DFT results

| formula | space group | system | functional | remark | result | measured |
|---|---|---|---|---|---|---|
| Ga2Al6As5Sb3 | Cm | neutral As vacancy (V_As) (site 3 of 5), 32-site supercell, all Δμ = 0 relative to the elemental phases | PBEsol | - | formation energy 3.40 eV | - |
| barium zirconium oxide (BaZrO3) | I4/mcm | Ir-on-Zr substitution (Ir_Zr), site fraction 1/6 | Hartree-Fock | doubtful | computed widest gap near the Fermi level 10.35 eV; computed gap between filled and empty levels 10.35 eV | undoped BaZrO3 (perovskite, Pm-3m): band gap 5.0 eV (powder, optical spectroscopy) |
| GeCu2O4 | Fddd | - | r2SCAN | not the ground state | density of states within about 0.4 eV of the Fermi level 0.023 states/eV per atom; spin polarisation near the Fermi level -15.76 %; largest spin moment on one atom 0.695 μB | GeCu2O4 (I41/amd): ordered moment 0.89 μB (for Cu, 2 K, neutron powder diffraction) |
| calcium ruthenium oxide (Ca2Ru2O7) | I41/amd | Cl-on-O substitution (Cl_O) (next to 4 Ca), site fraction 1/28 | AM05 | - | density of states within about 0.4 eV of the Fermi level 0.545 states/eV per atom | - |
| WSi7GeC7 | Cm | close pair | HSE06 | doubtful: it includes the strain energy of another functional's geometry | interaction energy of the pair (negative for attraction) -1.318 eV | - |
| RuAl6 intermetallic | Cmcm | Cr-on-Ru substitution (Cr_Ru), site fraction 1/4 | r²SCAN+rVV10 | doubtful | substitution energy 1.88 eV | - |
| Cu3VSe3S | R3m | - | r2SCAN | - | formation energy -0.62 eV per atom | - |
| C15 NbCo2 | - | vanadium-on-Co substitution, site fraction 1/16 | r2SCAN | - | substitution energy -0.69 eV | - |
| Hf4ZrS5Se5 | P3m1 | I-on-Se substitution (I_Se) (site 4 of 5), site fraction 1/15 | r²SCAN+D3(BJ) | doubtful | net spin moment of the cell 0.488 μB; largest spin moment on one atom 0.074 μB | - |
| Mg6PSe5 | Cm | pair in the close arrangement | r2SCAN | doubtful | interaction energy of the pair (negative for attraction) -1.534 eV | - |
| PdPtCuAl intermetallic | Fmmm | - | PBEsol | - | density of states within about 0.4 eV of the Fermi level 0.256 states/eV per atom; shear modulus (Hill average) 73.36 GPa; Young's modulus (Hill average) 196.2 GPa; highest zone-centre vibration of the computed cell 345.8 cm⁻¹; energy of mixing from Pt2CuAl and Pd2CuAl in the Pmmm structure -12.77 meV/atom; Poisson's ratio (Hill average) 0.337 | - |
| Mn2Ga5 intermetallic | P4/mbm | vanadium-on-Mn substitution, site fraction 1/12 | PBEsol | - | density of states within about 0.4 eV of the Fermi level 0.461 states/eV per atom; spin polarisation near the Fermi level -11.54 %; net spin moment of the cell 23.31 μB; largest spin moment on one atom 2.341 μB | - |
| Ta4WSe10 | Cm | - | MS-B86bl | - | density of states within about 0.4 eV of the Fermi level 0.444 states/eV per atom | - |
| (110) zircon-type ScAsO4 surface | - | 4.8 Å thick film | LDA | - | ionization potential 8.04 eV | - |
| SrCa2YPt intermetallic | P2/m | - | HSE06 | - | density of states within about 0.4 eV of the Fermi level 0.657 states/eV per atom | - |
| WNi6Ga | P4/mmm | neutral Ga vacancy, 32-atom cell, from the pure elements | r²SCAN+SOC | - | formation energy 2.10 eV | - |